DFT results

Q: What does GGA-PBEsol give for tetragonal Sn2TeS (P4/mmm)?
A: The lowest zone-center optical phonon frequency (negative if imaginary) is -96.83 cm-1.

Q: What does GGA-PBEsol give for alpha-Ga2O3 (R-3c)?
A: The lowest zone-center optical phonon frequency (negative if imaginary) is 150.8 cm-1, the mean high-frequency relative permittivity is 4.371, the static refractive index n(0) averaged over directions is 2.091 and the optical birefringence (extraordinary minus ordinary) is -0.030.
In experiments on Ga2O3 (R-3c), the electronic permittivity is 3.69 (α, corundum). In experiments on Ga2O3 (R-3c), the refractive index is 2.01 (film, 269 nm, at 633 nm, spectroscopic ellipsometry).

Task: estimate the GGA-PBEsol result for wurtzite GaSb (P63mc).
Answer: lowest zone-center optical phonon frequency (negative if imaginary) 35.87 cm-1

Task: estimate the GGA-PBE result for α-Li3N ((0001) plane strained biaxially by +2%, remaining dimensions unchanged) (remark: doubtful).
Answer: lowest zone-center optical phonon frequency (negative if imaginary) 33.73 cm-1, mean high-frequency relative permittivity 5.907 and static refractive index n(0) averaged over directions 2.430
Measurements on unstrained Li3N (P6/mmm) find a refractive index of 2.12 (at 589 nm, only one index listed).